Simulation summary

Ag2O8IBr (I-4), Cd substituting for Ag (site 1 of 2), 25% Cd
functional: PBEsol
lattice constant a: 5.143 Å
lattice constant c: 12.19 Å
mean distance from the doped site to its 8 nearest neighbours: 2.503 Å
change in volume per atom: -0.592 %

α-Sr₂VO₄ (001) (#139), 12.8 Å film
functional: revPBE
density of states within about 0.2 eV of the Fermi level: 0.386 states/eV per atom
spin polarisation near the Fermi level: 86.85 %
largest spin moment on one atom: 0.805 μB

orthorhombic ordered In₀.₇₅Ga₀.₂₅P₀.₂₅Sb₀.₅As₀.₂₅ (#25)
functional: PET-OMAD-S (machine-learned potential)
volume: 29.0 Å³/atom

orthorhombic ordered CdS₀.₈Se₀.₂ (100) (#44), 8.3 Å film
functional: MACE-MPA-0 (machine-learned potential)
surface energy: 0.30 J/m2

trigonal Ga₃BP₃Sb (#156)
functional: PBEsol
density of states within about 0.4 eV of the Fermi level: 0.137 states/eV per atom

orthorhombic VSi₂ (vanadium disilicide) (#70), (001) surface, 12.5 Å film
functional: LDA
mean distance to the nearest neighbour: 2.429 Å
distance between the film's outermost nuclei: 10.54 Å
shortest distance between two atoms: 2.376 Å

rhombohedral InGaO₃ (#148)
functional: PBE
volume: 11.6 Å³/atom
experiment: InGaO3 (P63/mmc): volume = 11.42 Å³/atom (diffraction)

orthorhombic ordered CsSnCl₁.₅Br₁.₅ (#38)
functional: PET-MAD-S 1.6 (machine-learned potential)
energy of formation: -1.57 eV/atom

trigonal ordered NbWSe₂.₅Te₁.₅ (#156), neutral Nb-on-W antisite (site 2 of 2), 36-atom cell
functional: rev-vdW-DF2
mean outward shift of the defect site's first shell of neighbours: 0.035 Å
largest shift of a host atom: 0.056 Å

monoclinic GeSi₂N₄ (#11), neutral Si vacancy (site 1 of 2), 28-atom cell, from the pure elements
functional: MACE-MPA-0 (machine-learned potential)
defect formation energy: 11.48 eV

orthorhombic tin monosulfide (010) (#62), 4.0 Å film
functional: HSE06@PBE
ionization energy: 5.53 eV
experiment: SnS (Pnma): ionisation energy = 4.71 eV (single crystal, 300 K, XPS)

trigonal HfZr₂N₃ (101̄0) (#164), 11.2 Å film
functional: WC
remark: doubtful: it includes the strain energy of another functional's geometry
surface energy: 2.84 J/m2

MoSeTe (P-6m2), N substituting for Se, 1 in 8
functional: r²SCAN
remark: doubtful: the moment doesn't fit the electron count, so bands are partly filled on this k-mesh
net spin moment of the cell: 0.778 μB
largest spin moment on one atom: 0.123 μB

tetragonal Fe₁₂Pt₃Pd (#139), neutral Pt vacancy (site 2 of 2), 32-atom cell, from the pure elements
functional: PET-OMat-S (machine-learned potential)
defect formation energy: 2.75 eV

Hf2VSe6 (C2/m)
functional: PBE+D3(BJ)
volume: 22.5 Å³/atom

monoclinic GeSiN₂O (001) (#4), 9.6 Å film
functional: PW91
electron affinity: 3.86 eV

TiNbO4 (Pnc2), (010) surface, 9.3 Å film
functional: r²SCAN
largest spin moment on one atom: 0.000 μB

tetragonal Na₄IrO₄ (001) (#87), 4.7 Å film
functional: PW91
remark: doubtful: it includes the strain energy of another functional's geometry
surface energy: 0.52 J/m2

ZrO2 (P42/nmc), (100) surface, 14.3 Å film
functional: PBEsol
electron affinity: 2.33 eV
experiment: ZrO2 (phase not stated): electron affinity = 2.5 eV

trigonal ordered Sc₀.₅Ga₀.₅N (112̄0) (#156), 10.2 Å film
functional: LDA
remark: doubtful: it includes the strain energy of another functional's geometry
surface energy: 1.55 J/m2

orthorhombic ordered Si₀.₅Ge₀.₅ (#38), neutral Si-on-Ge antisite (next to 1 Ge and 3 Si), under -1.2% of biaxial strain in the (100) plane ({110} on the underlying cubic axes), 32-atom cell, Ge-rich
functional: PBE
defect formation energy: -0.12 eV

Sc3TiN4 (Pm-3m), neutral Sc-on-Ti antisite, 32-atom cell, from the pure elements
functional: PBE
defect formation energy: -0.63 eV

rhombohedral AgBiO₃ (silver bismuthate) (#148)
functional: WC
calculated band gap: 0.00 eV
experiment: optical gap = 0.8 eV (diffuse reflectance)

WMoO5 (Amm2), (010) surface, 3.7 Å film
functional: PET-OMat-S (machine-learned potential)
surface energy: 0.53 J/m2